Crystal, Space group, Case, lab value, Method, Remark, Result
Ti6In2O, P-3m1, "(10-10) face, 5.1 Å thick layer", -, MACE-MPA-0 (machine-learned potential), -, γ_surf 1.43 J/m2
ordered Al2Se0.5S2.5, Cm, -, -, PET-OMat-S+D3(BJ) (machine-learned potential), -, VRH shear modulus G 22.89 GPa; Young's modulus E in the Hill approximation 58.25 GPa; ω_max(Γ) of the simulation cell 493.3 1/cm; energy relative to the composition-weighted average of Al2S3 and Al2Se3 in their Cmc21 forms 10.96 meV per atom; Poisson's ratio νH in the Hill approximation 0.273
tysonite-type BiF3, -, "(0001) face, 3.6 Å thick layer", -, DFT-LDA, doubtful: it includes the strain energy of another functional's geometry, γ_surf 0.61 J/m2
ordered Ga0.5Al0.5As0.5Sb0.5, Pmm2, "(100) face, 6.3 Å thick layer", -, GGA-PBEsol, -, γ_surf 0.71 J/m2
CsH4AlO2F4, C2/c, "neutral H-site vacancy (V_H) (site 2 of 2), 24 atoms/cell", -, MS1, "doubtful: differences from other cells or methods may come from unequal k-meshes, smearings or other settings", maximum local spin moment 0.739 Bohr magnetons
Ni4InSn6, I-42m, -, -, r2SCAN meta-GGA, -, formation energy -0.04 eV per atom
NbAs2, C2/m, -, "volume 18.01 Å³/atom (295 K, diffraction)", r2SCAN meta-GGA, -, atomic volume 18.2 Å³/atom
Ir3Zn7, C2/m, "(100) face, 6.7 Å thick layer", -, r2SCAN meta-GGA, -, average distance from each atom to its closest neighbor 2.532 angstrom; geometric slab thickness excluding atomic radii 5.486 angstrom; shortest interatomic distance d_min 2.403 angstrom
Nb2Mn2FeAl, Cmcm, -, -, PBEsol+DMFT, -, largest long-lived d-shell local moment in the paramagnetic state 1.406 Bohr magnetons; maximum instantaneous local moment of a d shell 2.425 Bohr magnetons; mass enhancement m*/m 2.640
Al6As5Sb, R3, "neutral As-site vacancy (V_As) (site 3 of 3), 48 atoms/cell", -, r2SCAN meta-GGA, -, total magnetization of the cell 1 Bohr magnetons; maximum local spin moment 0.090 Bohr magnetons
MgAu2Bi, P4/mmm, "(110) face, 7.3 Å thick layer", -, r2SCAN meta-GGA, -, DOS near EF (about ±0.2 eV) 0.364 states/eV per atom
MgS, P6_3mc, "(10-10) face, 6.9 Å thick layer", -, GGA-PBEsol, -, EA 3.84 eV